| Crystal | Symmetry | System | Method | Remark | Volume [Å³/atom] | experiment |
|---|---|---|---|---|---|---|
| C₁₄H₁₆Cl₂N₂O₆ | P1̄, No. 2 | ε_biax = -1.2% in the (100) plane | r2SCAN+D4 | - | 9 | unstrained C14H16Cl2N2O6 (P-1): volume 9.91 Å³/atom (180 K, diffraction) |
| ε-InSe | - | +3.6% strain applied along the [112̄0] axis | HSE06+D3 | - | 31 | - |
| Y3NiAl3Ge2 | P-62m | - | MACE-MPA-0 (machine-learned potential) | - | 20 | volume 19.31 Å³/atom (diffraction) |
| PdAl₈ | I4/mmm, No. 139 | - | r2SCAN meta-GGA | - | 16 | - |
| TaCo | P4/mmm, No. 123 | - | r2SCAN meta-GGA | not the ground state | 15 | - |
| Y₂AuCu | Fm3̄m, No. 225 | - | SCAN+rVV10 | - | 21 | - |
| ZrPd₂Cu | I4/mmm, No. 139 | - | MS0 | - | 15 | - |
| AlIn3Ge4O14 | R-3m | - | DFT (PBEsol) | - | 10 | - |
| Ti₂FeCoNi₂GaAl | Pmm2, No. 25 | - | DFT (PBEsol) | - | 12 | - |
| Na2ScAsSe2S2 | P2/m | - | r2SCAN meta-GGA | - | 22 | - |
| Mg₂MnWO₆ | P2₁/c, No. 14 | NSP calculation | r2SCAN meta-GGA | - | 10 | - |
| ordered In₀.₅Sc₀.₅N | P6̄m2, No. 187 | - | r2SCAN meta-GGA | - | 14 | - |
| Mg3Zn3Se5Te | P3m1 | - | DFT (PBEsol) | - | 25 | - |
| LiRuC2O6 | R-3 | - | r2SCAN meta-GGA | - | 9 | - |
| ordered Cd₀.₂Zn₀.₈O | Immm, No. 71 | +4.5% strain applied along the [010] axis | DFT (PBEsol) | - | 11 | - |
| CoAg₃Cu₄ | Pmm2, No. 25 | - | PET-OMat-S (machine-learned potential) | - | 14 | - |
| BaSrAu₂S₂F₂ | P4mm, No. 99 | - | r2SCAN meta-GGA | - | 20 | - |
| CdSnO₃ | R3̄c, No. 167 | ε_biax = -2% in the (0001) plane | DFT (PBEsol) | - | 12 | - |
| ZrCoZn5 | P4/mmm | - | MACE-MPA-0 (machine-learned potential) | - | 16 | - |
| Mg₂CdZnO₄ | P3m1, No. 156 | ε_biax = -1.2% in the (0001) plane | PET-MAD-S 1.6 (machine-learned potential) | - | 13 | - |
| MgTiF₆ | P3̄1c, No. 163 | -3% strain applied along the [0001] axis | r2SCAN meta-GGA | - | 12 | - |
| VSe₂ | P3̄m1, No. 164 | NSP calculation | rev-vdW-DF2 | - | 20 | - |
| Nb₃Sb | Pm3̄n, No. 223 | +2% strain applied along the [001] axis | PET-OMat-S (machine-learned potential) | - | 19 | unstrained Nb3Sb (Pm-3n): volume 18.24 Å³/atom (diffraction) |
| Lu₄Ge₃ | I4̄3d, No. 220 | external pressure of 1.5 GPa | DFT (PBEsol) | - | 22 | - |